Simulation summary

When K4GeSe4 (cubic) is measured, the band gap is 2.46 eV. TASK gives cubic K4GeSe4 (P-43n) a theoretical band gap of 3.54 eV.

r2SCAN predicts that Sc3Si5 (P-62m) has a net magnetic moment of 0.00 μB/atom.

Measurements on Ag4HgGe2S7 (Cc) find a volume of 22.32 Å³/atom (diffraction). a learned potential, at 300 K with vibrations, on a structure that the potential relaxed and DFT didn't predicts that monoclinic Ag4HgGe2S7 (Cc) has a volume at 300 K with vibrations by a learned potential of 22.32 Å³ per atom.

TASK predicts that tetragonal ordered Mg0.5Zn0.5S (P-4m2) has a theoretical band gap of 4.46 eV.

r2SCAN gives orthorhombic TlCu2TaS4 (Ama2) a theoretical least direct gap of 2.03 eV.

r2SCAN gives a monoclinic Mg3Ir2P2(100) slab (C2/m) a surface energy of 0.75 J/m2.

r2SCAN gives MgHg3Se4 (P-43m) a formation energy of -0.55 eV/atom.

r2SCAN gives an orthorhombic CaMg3O4(101) slab (Imm2) a surface energy of 0.95 J/m2.